Computed values

## CdHgSeTe in R3m, (0001) biaxial strain, ε∥ = +3%, ε⊥ = 0
PET-MAD-S 1.6 (machine-learned potential) results
energy difference ΔE with respect to the unstrained lattice: 16.33 meV atom⁻¹
direction-averaged in-plane stress σip (positive for tension): 2.555 GPa

## Au2O3 in Fdd2
RPBE results
E_f: 0.13 eV per atom
measured: formation enthalpy -13 kJ/mol (powder, differential scanning calorimetry of thermal decomposition)

## CoAuCuIn in F-43m
GGA-PBE results
N(E) within ~0.2 eV of EF: 0.662 states/eV per atom
mean Fermi speed: 4.490 10⁵ m/s
degree of spin polarisation around EF: -28.96 %
maximum atom-resolved spin moment: 0.599 μB

## MnCo2 in P-3m1, +1% uniaxial strain parallel to [1-100]
GGA-PBEsol results
average transverse strain: -0.246 %